Computed values

Q: What does PET-OMAD-S (machine-learned potential) give for a Zn dopant on a Ge site (ZnGe) in ordered TiSi₀.₅Ge₀.₅ (space group P2/m) (under +1.5% of biaxial strain in the (001) plane (on the ordered crystal's own axes), 1 in 6)?
A: The substitution energy E_sub is 0.32 eV.

Q: What does r²SCAN give for a N dopant on a S site (NS) (site 3 of 4) in Zn₃Al₂S₆ (space group R3) (1 in 18)?
A: The lattice parameter a is 6.505 Å, the c-axis length is 18.30 Å, the average distance from the dopant site to its 3 nearest neighbors is 1.935 Å and the ΔV_atom/V_atom is -1.746 %.

Task: estimate the r²SCAN result for Cu (space group Fm-3m).
Answer: average volume per atom 11.4 Å3/atom
When Cu (Fm-3m) is measured, the volume is 11.81 Å³/atom (diffraction).

Task: estimate the PBE result for AlNbN₂ (space group R3̄m).
Answer: theoretical band-gap energy 0.00 eV

Q: What does PBEsol give for a 2D form of ordered Sn₀.₅Ge₀.₅BiSbSe₄?
A: The DOS near E_F (about ±0.4 eV) is 0.149 states/eV per atom and the mixing energy relative to isostructural SnGeBi₄Se₈ and SnGeSb₄Se₈ sheets is 1.615 meV atom⁻¹.

Task: estimate the PBEsol result for a (001)-oriented surface of rock-salt hafnium monocarbide (space group Fm3̄m) (6.9 Å film).
Answer: average nearest-neighbor distance 2.262 Å, separation of the film's two opposite outermost atomic planes 4.600 Å and smallest interatomic separation 2.224 Å

Q: What does PBE give for InGaScAlO₆ (space group Cm) (remark: doubtful: it includes the strain energy of another functional's geometry)?
A: The mixing enthalpy with respect to Cm InGaAl₂O₆ and Cm InGaSc₂O₆ is 39.15 meV atom⁻¹.

Task: estimate the PBE result for GeSi5N8 (space group Pm).
Answer: lattice parameter a 7.718 Å, b lattice parameter 2.955 Å and c-axis length 7.741 Å

Q: What does LDA give for a (112̄0)-cut slab of AlSb (aluminum antimonide) (about 11 Å thick, with As for the outermost Sb)?
A: The IP is 5.42 eV.

Task: estimate the PW91 result for a (001)-oriented surface of Au₂Cu₃ (space group C2/m) (16.7 Å film) (remark: doubtful: it includes the strain energy of another functional's geometry).
Answer: surface energy per unit area 1.43 J/m2
Measurements on Cu0.6Au0.4 (alloy) find a mean surface energy of 0.93 J/m² (1123 K).

Q: What does SevenNet-l3i5 (machine-learned potential) give for ZrTiN (space group Cmmm)?
A: The average volume per atom is 14.4 Å3/atom.

Task: estimate the PBE result for TiTaNbC₃ (space group Imm2).
Answer: formation energy -0.77 eV/atom